- Co6MnO8 (Fm-3m): GGA-PBE (remark: not the ground state) average volume per atom 10.0 Å³ per atom
- SrCaHf2O6 (P4/mmm): GGA-PBE cell length a 5.827 Å, unit cell dimension c 4.120 Å, theoretical density 6.895 g/cm3, mean nearest-neighbour distance 2.230 Å
- Zr5AlSiC3 (R3m): vdW-DF-C09 average volume per atom 15.8 Å³ per atom
- SrPbPI (Pmm2): GGA-PBE average volume per atom 45.5 Å³ per atom
- ZrTiPd2Si4 (Pm), -2% biaxial strain in the (100) plane: r2SCAN meta-GGA cell length a 5.109 Å, cell parameter along the b axis 3.466 Å, unit cell dimension c 7.004 Å, theoretical density 6.232 g/cm3, mean nearest-neighbour distance 2.451 Å, minimum first-shell distance around Ti 2.623 Å
- Ni2Ag3Cu2Ga (Pmmm), -3% biaxial strain in the (001) plane, other dimensions held: GGA-PBE Fermi-level density of states 0.278 states/eV per atom
- Hf5ZrN6 (P-6m2): RPBE average DOS within approximately ±0.4 eV of the Fermi level 0.243 states/eV per atom
- δ-AuSn: GGA-PBEsol cell length a 4.328 Å, unit cell dimension c 5.560 Å, theoretical density 11.63 g/cm3, mean nearest-neighbour distance 2.820 Å; vs experiment: a = 4.323, c = 5.517 Å (δ), density = 11.6 g/cm³ (NiAs type)
- ZrGeO4 (I-4m2), -1.5% biaxial strain in the (110) plane: rigid-ion Morse (force field) (remark: doubtful: it relaxed to a cell whose proportions differ from the given one's by over 8%) average volume per atom 12.1 Å³ per atom; vs experiment: unstrained ZrGeO4 (I41/a): volume = 10.41 Å³/atom (diffraction)
- Li2TaPO6 (P4/m): MACE-MPA-0+D3(BJ) (machine-learned potential) (remark: without LO-TO splitting) ω_max(Γ) 908 cm-1
- ScBiAl2O6 (R3), -0.8% uniaxial strain along [1-100]: GGA-PBE effective mass of electrons 0.64 m_e
- Na5AuO2S (P4/mmm), -1.6% biaxial strain in the (001) plane: PBE+D3 calculated direct gap Eg,dir 2.184 eV